At the r2SCAN level, rhombohedral scandium aluminate (ScAlO₃) [No. 161] (uniaxially strained by +1% along [1-100]) shows a lattice constant a of 5.102 Å, a lattice constant c of 13.13 Å, a density of 4.067 g/cm³, a mean distance to the nearest neighbour of 1.911 Å, a shortest distance from Al to its first shell of neighbours of 1.869 Å and a longest distance from Al to its first shell of neighbours of 1.984 Å. In experiments on unstrained ScAlO3 (perovskite, Pnma), the density is 4.28 g/cm³. At the PET-OMAD-S+D3(BJ) (machine-learned potential) level, trigonal ordered In₀.₇₅Ga₀.₂₅Se [No. 156] shows an energy of formation of -0.4 eV/atom. At the GFN1-xTB (tight binding) level, tetragonal Ag₄FCl₃ [No. 123] shows a computed band gap of 1.7 eV. According to SevenNet-0 (machine-learned potential), rhombohedral Sc₂MnBiO₆ [No. 146] (remark: without LO-TO splitting) has a top optical phonon of 593 cm-1. At the PBEsol level, rhombohedral CoAg [No. 166] (nonmagnetic calculation) shows a computed band gap of 0.0 eV. According to PET-OMat-S (machine-learned potential), CuAu-ordered GaAs₀.₅Sb₀.₅ [No. 115] has an elastic constant C44 of 42.09 GPa, a Poisson's ratio (Hill average) of 0.237, a Vickers hardness (empirical estimate) of 4.956 GPa, a longitudinal speed of sound in a polycrystal of 4.280 km/s, a transverse speed of sound in a polycrystal of 2.514 km/s and an elastic Debye temperature of 277.0 K. According to EAM (force field), trigonal FeCoPd [No. 156] has an elastic constant C44 of 47.02 GPa, a Poisson's ratio (Hill average) of 0.356, a longitudinal speed of sound in a polycrystal of 4.943 km/s, a transverse speed of sound in a polycrystal of 2.339 km/s and an elastic Debye temperature of 335.9 K. According to PET-OMAD-S+D3(BJ) (machine-learned potential), Cs2AgSbCl6 double perovskite [Fm-3m] has a volume of 28 Å³/atom. Measurements on Cs2AgSbCl6 (Fm-3m) find a volume of 30.32 Å³/atom (213 K, diffraction).